DFT results

HSE06 run on ZrSiO4 in I41/amd, on the r2SCAN structure (remark: on the structure from r²SCAN, of the electrons alone, at long wavelengths) finished: RI = 1.92, refractive index anisotropy (Δn) = 0.0543 [lab value: refractive index = 1.92 (zircon, at 589 nm, 293 K), size of the birefringence = 0.062 (zircon, at 589 nm, hyacinth variety)]
PBE0 run on titanite-type CaSi2O5 in C2/c, #15 finished: lattice parameter a = 6.366 angstrom, length of lattice vector b = 8.381 angstrom, cell length c = 6.572 angstrom, β = 113.60 degrees [lab value: a = 6.342 Å (single crystal, single-crystal X-ray diffraction at room pressure, on the paper's own axes)]
HSE06+D3 run on bromargyrite (silver bromide) finished: low-frequency dielectric constant = 11 [lab value: static permittivity = 13.1 (at 2 MHz)]
r2SCAN+D3 run on CsSmGeSe4 in P212121, #19 finished: lattice parameter a = 6.728 angstrom, length of lattice vector b = 7.079 angstrom, cell length c = 18.296 angstrom [lab value: a = 6.707, b = 7.067, c = 18.334 Å (298 K, diffraction, on the paper's own axes)]
PBE+D3 run on Tl2Te (thallium(I) telluride) in C2/c, #15 finished: heat of formation = -0.3 eV atom⁻¹ [lab value: formation enthalpy = -19.2 kcal/mol, or -0.278 eV/atom (298 K)]
PBE run on spinel cadmium chromite in Fd-3m, #227 finished: heat of formation = -1.7 eV atom⁻¹
r2SCANh run on D0a NbNi3 finished: heat of formation = -0.3 eV atom⁻¹ [lab value: formation enthalpy = -130 kJ/mol, or -0.33 eV per atom (give or take 0.049, by calorimetry)]
r2SCAN run on BiCuOSe (bismuth copper oxyselenide) in P4/nmm, #129 finished: lattice parameter a = 3.916 angstrom, cell length c = 9.035 angstrom [lab value: a = 3.921, c = 8.913 Å (298 K)]